gaseous Rh(O)H2⁻, singlet, anion of: dihydridooxorhodium by ωB97X-D3(BJ) → zero-point energy correction 0.417 eV
amorphous InGaZnO$_{4}$ quenched at 3 K/ps, O atom (bonded to 1 In, 1 Ga and 1 Zn; 2.85 Å from the defect) at an O vacancy holding one H (charge +1; as H on metal; the missing O was bonded to 1 In, 1 Ga and 1 Zn; nearest metals In at 1.7 Å, Ga at 2.1 Å, Zn at 2.2 Å, Zn at 2.8 Å and Ga at 3.0 Å) by LAK on r2SCAN geometries (remark: such values missed their lab check; a learned potential made the glass) → ¹⁷O quadrupolar coupling constant C_Q 2.94 MHz
gas-phase dissociative electron attachment e⁻ + Hf(EtCp)(NMe2)2 → Hf(EtCp)(NMe2)⁻ + NMe2 by B2GP-PLYP-D3(BJ)//ωB97X-D3(BJ) (remark: not checked against measurements; spin-contaminated) → thermochemical threshold at 0 K 3.79 eV
amorphous In-Ga-Zn oxide (In:Ga:Zn = 4:2:3), O atom (neighbours Ga at 1.87 Å (which has 4 O), In at 2.13 Å (4 O), In at 2.16 Å (5 O); 2.76 Å from the defect) at an O vacancy (charge 0; the missing O was bonded to 1 In, 1 Ga and 2 Zn; nearest metals Ga at 1.7 Å, Zn at 1.9 Å, Zn at 2.0 Å, In at 2.9 Å and Ga at 3.2 Å), 1 eV broadening, energy scale calibrated to ZnO's measured peak by LAK with a full core hole on r2SCAN geometries (remark: not checked against measurements; a learned potential made the glass) → O K-edge absorption cross section at the 1st of 3 peaks 0.87 Mb, peak absorption cross section at the oxygen K edge (2nd peak out of 3) 0.61 Mb, O K-edge XAS peak height (absolute cross section, 3rd of 3 peaks) 0.79 Mb
NiAs-type PtBi by r2SCAN with spin–orbit coupling (remark: not checked against measurements) → electron-phonon coupling constant λ 0.550, transport e-ph coupling strength in the a direction, λ$_{tr}$,a 0.533, λ$_{tr}$,c 0.586, ω$_{log}$ 7.86 meV; vs experiment: electron–phonon coupling constant = 0.526 (by McMillan's formula from the critical temperature, on a single crystal)
AlN(0001), with NH2 on three in four of the top Al atoms and NH3 on the rest, reaction Mo(C6H6)2 → Mo(C6H6)* + C6H6, 1.00 nm² cell, gas at 10 Pa by transition-state theory on r2SCAN+rVV10 (remark: this method missed its lab check on sticking probabilities; a lower path may exist; a structure isn't fully relaxed; an upper limit; from a constrained structure, not a true saddle; the polar slab has an unscreened field; with estimated vibrations) → lg(r$_{net}$ / s⁻¹) per site, competing pathways excluded, T = 150 °C -20.9, lg(r$_{net}$ / s⁻¹) per site, competing pathways excluded, T = 250 °C -17.0, lg(r$_{net}$ / s⁻¹) per site, competing pathways excluded, T = 350 °C -14.3, lg(r$_{net}$ / s⁻¹) per site, competing pathways excluded, T = 450 °C -12.3
amorphous mixed oxide of indium, gallium and zinc in the atomic proportions 2:1:1, Ga atom (bonded to 4 O; 3.93 Å from the defect) at interstitial H (charge -1; as H on metal; nearest metals Zn at 1.7 Å, In at 2.0 Å, Ga at 2.7 Å, In at 3.2 Å and In at 3.3 Å) by HSE06 on r2SCAN geometries (remark: such values missed their lab check; a learned potential made the glass; usually not the lowest form at this charge) → C_Q(⁷¹Ga) -20.2 MHz
4H-SiC, H-Al pair (H$_{\mathrm{i}}$–Al$_{\mathrm{Si}}$), 4H polytype, charge 0, Cs symmetry, local vibrational mode: the 3rd highest of 4, mostly of atoms other than the defect's H and Al, in a phonon gap by RPBE at r2SCAN's lattice (remark: its lab check passed, but had no case like this) → wave number within the harmonic approximation 718 1/cm
Pd$_{3}$Ga$_{7}$ [Im-3m], r2SCAN-relaxed structure by r2SCAN with spin–orbit coupling + Boltzmann transport with a constant mean free path (remark: the same calculation in r2SCAN missed its lab check; the mean Hall coefficient's sign depends on the scattering that is assumed) → weak-field ordinary Hall coefficient at 295 K 2.36 ×10⁻¹⁰ m³/C
TiCl$_{4}$ on an otherwise clean Ru(0001) surface, molecular adsorption, coverage 0.99 nm⁻² by r2SCAN+rVV10 → adsorbate net charge from Bader analysis -0.73 e, change in surface work function due to the adsorbate -0.30 eV
methyl-terminated amorphous SiO$_{2}$ with residual OH (2.8 Si-CH$_{3}$ and 1.4 OH per nm²), a model of SiOCH, CF3COOH adsorbed, cell footprint 1.45 nm² by HSE06-D3(BJ)//r2SCAN+rVV10 (remark: not checked against measurements; one patch of a glass that a learned potential made; the slab may have a lower form) → molecular E$_{ads}$, negative for exothermic adsorption -0.80 eV
reaction Mo((CH3)3CN)2(N(CH3)2)2* → Mo((CH3)3CN)2(N(CH3)2)* + N(CH3)2* on Mo(110) precovered with 3.4 N(CH3)2 per nm², 1.75 nm² of surface per periodic cell by optB88-vdW//rev-vdW-DF2 (remark: the same calculation in rev-vdW-DF2 missed its lab check on clean surfaces' barriers) → E$_{a}$ from the adsorbed reactant 1.13 eV, E$_{a}$,app (from the gas-phase reactant) 0.22 eV